Calculated properties

Fr2RbYF6 (space group Fm-3m); r²SCAN; ΔE$_f$ -3.55 eV per atom
Fe$_2$NbSe$_3$ (space group P2$_1$/m); r2SCAN+rVV10; ΔE$_f$ -0.56 eV per atom
Y$_7$PdSe$_5$ (space group Cmcm); r2SCAN+rVV10; ΔE$_f$ -1.72 eV per atom
HfTi2Ni3PdAs4 (space group Pm); r²SCAN; ΔE$_f$ -0.76 eV per atom
ZnIn$_2$Se$_4$ (space group Fd$\bar{3}$m); r2SCAN+rVV10; ΔE$_f$ -0.71 eV per atom
HfTiNb$_2$ (space group F$\bar{4}$3m); r²SCAN; ΔE$_f$ 0.07 eV per atom
Ba2SnTe3 (space group P-3m1); r2SCAN+rVV10; ΔE$_f$ -1.45 eV per atom
YIr2 (space group P63/mmc); r²SCAN; ΔE$_f$ -0.87 eV per atom; vs observed: YIr2 (Fd-3m): formation enthalpy -0.616 eV per atom (give or take 0.029, by direct-synthesis calorimetry)
CaAgGe (space group Imm2); r²SCAN; ΔE$_f$ -0.52 eV per atom
LiPa$_2$PuS$_4$ (space group P2/m); r²SCAN; ΔE$_f$ -1.82 eV per atom
Na2RaSn (space group Pmmn); r²SCAN; ΔE$_f$ -0.38 eV per atom
CaAgZn$_5$ (space group Pnma); r²SCAN; ΔE$_f$ -0.25 eV per atom
Y$_6$AuP$_2$Se$_3$ (space group C2/m); r²SCAN; ΔE$_f$ -1.83 eV per atom
Cs2Y2US6 (space group C2/m, monoclinic); r2SCAN+rVV10; ΔE$_f$ -2.08 eV per atom
Cs$_2$SiB$_4$S$_9$ (space group C2); r2SCAN+rVV10; ΔE$_f$ -0.85 eV per atom
Ag5Sb (space group Cmmm); r²SCAN; ΔE$_f$ 0.04 eV per atom
Ag$_3$VSe$_2$S$_2$ (space group Cmm2); r2SCAN+rVV10; ΔE$_f$ -0.38 eV per atom
MgPd$_{14}$Sb (space group P4/mmm); r²SCAN; ΔE$_f$ -0.24 eV per atom
ZrNi$_3$Zn$_2$ (space group P$\bar{3}$m1); r²SCAN; ΔE$_f$ -0.32 eV per atom
Mg$_2$CoIrGe$_2$ (space group Ibam); r²SCAN; ΔE$_f$ -0.34 eV per atom
CaLaNiRh (space group Amm2); r²SCAN; ΔE$_f$ -0.40 eV per atom
Li2ScPaS4 (space group P2/m, monoclinic); r²SCAN; ΔE$_f$ -1.84 eV per atom
Sr$_2$MnCu$_3$As$_4$ (space group P$\bar{4}$m2); r²SCAN; ΔE$_f$ -0.68 eV per atom
Sr$_4$SbAt$_5$ (space group C2/m); r2SCAN+rVV10; ΔE$_f$ -1.61 eV per atom
Mg$_2$Pd$_5$Zn (space group Pbam); r²SCAN; ΔE$_f$ -0.61 eV per atom
Ta$_2$Nb$_2$Pd (space group Fmmm); r²SCAN; ΔE$_f$ -0.13 eV per atom
VFe$_{14}$Co (space group Cmmm); r²SCAN; ΔE$_f$ -0.06 eV per atom
CsCu$_4$Cl$_7$ (space group Pmn2$_1$); r2SCAN+U+rVV10; ΔE$_f$ -1.01 eV per atom
Bi3TiTaO9 (space group P21); r²SCAN; ΔE$_f$ -2.23 eV per atom
Ti$_6$Sb$_2$N (space group P$\bar{3}$m1); r²SCAN; ΔE$_f$ -0.81 eV per atom
LiPrTiO$_4$ (space group P4/nmm); r²SCAN; ΔE$_f$ -3.27 eV per atom
ScNb$_2$Si$_2$ (space group P4/mbm); r²SCAN; ΔE$_f$ -0.76 eV per atom